Computed values

With TPSS, we obtain for L12 Ni3Fe (space group Pm-3m) a density of states within about 0.2 eV of the Fermi energy of 0.725 states/eV per atom, a near-E$_F$ spin polarization of -58.86 % and a highest spin magnetic moment among all atomic sites of 2.894 μB. In experiments on it, the ordered moment is 2.97 μB (for Fe, neutron diffraction).